First-principles data

DFT-LDA run on barium-doped Hf0.5Zr0.5O2 in the polar Pca2_1 phase, Ba on 3.12% of cation sites with compensating V_O on 1.56% of O sites, (111) film at +2% biaxial strain, one quasi-random Zr16Hf15BaO63 cell (remark: not checked against measurements) finished: lattice parameter a = 5.259 Å, unit-cell dimension along the b axis = 5.043 Å, unit-cell parameter c = 5.070 Å
DFT-LDA run on wurtzite-structure ZnO containing 8.33 at.% lithium and 8.33 at.% aluminum relative to total cations, stress-free, one quasi-random Zn40Li4Al4O48 cell (remark: not checked against measurements) finished: lattice parameter a = 3.169 Å, unit-cell parameter c = 5.100 Å
GGA-PBEsol run on wurtzite GaN with Y on 8.33% of the cation sites, (0001) film at +1% biaxial strain, one quasi-random Ga44Y4N48 cell (remark: not checked against measurements) finished: lattice parameter a = 3.268 Å, unit-cell parameter c = 5.184 Å
DFT-LDA run on anatase TiO2 co-doped with 1 Sc on Ti and 1 F on O sites per 8 formula units, lowest arrangement found, stress-free, space group Cmm2, the ideal anatase cell's axes a ≤ b (remark: not checked against measurements) finished: lattice parameter a = 3.765 Å, length of lattice vector b = 3.775 Å, c-axis length = 9.592 Å, formula-unit volume = 34.08 Å³
r²SCAN run on wurtzite GaN with 41.7% Er on the cation sublattice, stress-free, one quasi-random Ga28Er20N48 cell (remark: not checked against measurements) finished: lattice parameter a = 3.445 Å, unit-cell parameter c = 5.337 Å
DFT-LDA run on Al0.67Sc0.33N, layered hexagonal, buckling suppressed by constraint, Ga dopant on 8.33% of cation sites, clamped to the wurtzite phase's (0001) plane at -3% biaxial strain, one quasi-random Al28Sc16Ga4N48 cell (remark: not checked against measurements) finished: lattice parameter a = 3.150 Å, unit-cell parameter c = 4.570 Å
r²SCAN run on Ga0.75Sc0.25N, layered hexagonal, buckling suppressed by constraint, La dopant on 2.08% of cation sites, stress-free, one quasi-random Ga35Sc12LaN48 cell (remark: not checked against measurements) finished: lattice parameter a = 3.438 Å, unit-cell parameter c = 4.619 Å
r²SCAN run on Gd,Ce-codoped polar orthorhombic (Pca2_1) ZrO2 with Gd on 6.25% and Ce on 3.12% of the cation sites and compensating vacancies on 1.56% of the O sites, stress-free, one quasi-random Zr29Gd2CeO63 cell (remark: not checked against measurements) finished: lattice parameter a = 5.306 Å, unit-cell dimension along the b axis = 5.106 Å, unit-cell parameter c = 5.142 Å
HSE run on wurtzite AlN with substitutional Ti (8.33% of cations) and substitutional C (8.33% of anions), stress-free, one quasi-random Al44Ti4C4N44 cell (remark: not checked against measurements) finished: lattice parameter a = 3.138 Å, unit-cell parameter c = 4.970 Å
r²SCAN run on zincblende AlN with 12.5% Si and 4.17% charge-compensating vacancies on the cation sublattice, stress-free, one quasi-random Al40Si6N48 cell (remark: not checked against measurements) finished: lattice parameter a = 4.346 Å
GGA-PBEsol run on wurtzite-structure GaN containing 25 at.% magnesium and 25 at.% tin relative to total cations, stress-free, one quasi-random Ga24Mg12Sn12N48 cell (remark: not checked against measurements) finished: lattice parameter a = 3.308 Å, unit-cell parameter c = 5.330 Å
GGA-PBEsol run on zinc-blende phase of AlN in which beryllium substitution for 6.25% of the cations is compensated by vacancies on 2.08% of the nitrogen sublattice, stress-free, one quasi-random Al45Be3N47 cell (remark: not checked against measurements) finished: lattice parameter a = 4.365 Å
r2SCAN+rVV10 run on wurtzite-structure Al0.75Sc0.25N containing 2.08 at.% magnesium and 2.08 at.% silicon relative to total cations, stress-free, one quasi-random Al34Sc12SiMgN48 cell (remark: not checked against measurements) finished: lattice parameter a = 3.219 Å, unit-cell parameter c = 5.008 Å
r²SCAN run on wurtzite AlN with 33.3% Ga on the cation sublattice, stress-free, one quasi-random Al32Ga16N48 cell finished: lattice parameter a = 3.131 Å, unit-cell parameter c = 5.056 Å
r2SCAN+rVV10 run on wurtzite Al0.67Sc0.33N with 12.5% Lu on the cation sublattice, stress-free, one quasi-random Al26Sc16Lu6N48 cell (remark: not checked against measurements) finished: lattice parameter a = 3.357 Å, unit-cell parameter c = 4.968 Å
r2SCAN+rVV10 run on rock salt Ga0.75Sc0.25N with Gd on 16.7% of the cation sites, stress-free, one quasi-random Ga28Sc12Gd8N48 cell (remark: not checked against measurements) finished: lattice parameter a = 4.496 Å
r²SCAN run on LaRuSi3 (I4mm) finished: lattice parameter a = 4.262 Å, c-axis length = 9.977 Å [measured: a = 4.264 Å (single crystal, 300 K, single-crystal X-ray diffraction)]
DFT-LDA run on Hf0.5Zr0.5O2:Ti (Pca2₁, Ti on 6.25% of cation sites), (001) film at -3% biaxial strain, one quasi-random Hf15Zr15Ti2O64 cell (remark: not checked against measurements) finished: lattice parameter a = 5.030 Å, unit-cell dimension along the b axis = 4.827 Å, unit-cell parameter c = 5.109 Å
GGA-PBEsol run on rutile-structured TiO2 with 1 erbium substituted for titanium and 1 interstitially incorporated hydrogen per 8 formula units, lowest arrangement found, stress-free, space group P1, the ideal rutile cell's axes a ≤ b (remark: not checked against measurements) finished: lattice parameter a = 4.630 Å, length of lattice vector b = 4.755 Å, c-axis length = 3.010 Å, formula-unit volume = 33.09 Å³, maximum deviation of the cell angles from 90° = 3.0 degrees
r2SCAN+rVV10 run on wurtzite GaN with Y on 33.3% of the cation sites, (0001) film at 0% biaxial strain, one quasi-random Ga32Y16N48 cell (remark: not checked against measurements) finished: lattice parameter a = 3.398 Å, unit-cell parameter c = 5.298 Å
r2SCAN+rVV10 run on anatase TiO2 with 1 Sn for Ti in 8 formula units, (001) film at 0% biaxial strain, space group P-42m, the ideal anatase cell's axes a ≤ b (remark: not checked against measurements) finished: lattice parameter a = 3.792 Å, length of lattice vector b = 3.792 Å, c-axis length = 9.702 Å, formula-unit volume = 34.88 Å³
GGA-PBEsol run on wurtzite Al0.67Sc0.33N with 8.33% La on the cation sublattice, stress-free, one quasi-random Al28Sc16La4N48 cell (remark: not checked against measurements) finished: lattice parameter a = 3.333 Å, unit-cell parameter c = 5.075 Å
r2SCAN+rVV10 run on Sr-doped anatase TiO2 with 1 Sr on the Ti sublattice and 2 H at interstitial sites per 8 f.u., lowest arrangement found, stress-free, space group P2, the ideal anatase cell's axes a ≤ b (remark: not checked against measurements) finished: lattice parameter a = 3.755 Å, length of lattice vector b = 3.755 Å, c-axis length = 10.644 Å, formula-unit volume = 37.51 Å³, maximum deviation of the cell angles from 90° = 1.0 degrees
r2SCAN+rVV10 run on perovskite cell of 8 SrTiO3 units with co-substitution of 3 Sr by La and 3 Ti by Al, one quasi-random cell, stress-free, space group P1, pseudocubic axes a ≤ b ≤ c (remark: not checked against measurements) finished: lattice parameter a = 3.840 Å, length of lattice vector b = 3.840 Å, c-axis length = 3.877 Å, formula-unit volume = 57.18 Å³, mean bridging-anion bond angle between neighbouring octahedra = 171.0 degrees
DFT-LDA run on lutetium-doped zinc blende GaN, 33.3 at.% on the cation sublattice, stress-free, one quasi-random Ga32Lu16N48 cell (remark: not checked against measurements) finished: lattice parameter a = 4.647 Å
HSE run on wurtzite Al0.67Sc0.33N with 4.17% of the anions replaced by As, stress-free, one quasi-random Al32Sc16N46As2 cell (remark: not checked against measurements) finished: lattice parameter a = 3.289 Å, unit-cell parameter c = 5.081 Å
r2SCAN+rVV10 run on perovskite-type BaSnO3, (111) film at +2% biaxial strain, space group R-3m, pseudocubic axes a ≤ b ≤ c (remark: not checked against measurements; functionals give different space groups) finished: lattice parameter a = 4.161 Å, length of lattice vector b = 4.161 Å, c-axis length = 4.161 Å, formula-unit volume = 71.99 Å³, mean bridging-anion bond angle between neighbouring octahedra = 180.0 degrees, maximum deviation of the cell angles from 90° = 1.2 degrees
DFT-LDA run on Ruddlesden-Popper Ba2TiO4, (001) film at +2% biaxial strain, space group Cmcm, the ideal Ruddlesden-Popper cell's axes a ≤ b (remark: not checked against measurements) finished: lattice parameter a = 4.022 Å, length of lattice vector b = 4.022 Å, c-axis length = 12.899 Å, formula-unit volume = 104.35 Å³, mean bridging-anion bond angle between neighbouring octahedra = 175.7 degrees
GGA-PBEsol run on zb-AlN:Mg,Ta with Mg on 4.17% and Ta on 2.08% of cation sites, stress-free, one quasi-random Al45Mg2TaN48 cell (remark: not checked against measurements) finished: lattice parameter a = 4.400 Å
r²SCAN run on Lu3Ni2Ge3 (Cmcm), axes a < b < c finished: lattice parameter a = 4.122 Å, length of lattice vector b = 10.038 Å, c-axis length = 13.741 Å
DFT-LDA run on wurtzite-type AlN with La substituting 8.33% of the cations in c-axis-oriented columns, stress-free, Al44La4N48 cell (remark: not checked against measurements) finished: lattice parameter a = 3.150 Å, unit-cell parameter c = 5.066 Å
r2SCAN+rVV10 run on aluminum-doped zinc blende Ga0.75Sc0.25N, 16.7 at.% on the cation sublattice, stress-free, one quasi-random Ga28Sc12Al8N48 cell finished: lattice parameter a = 4.562 Å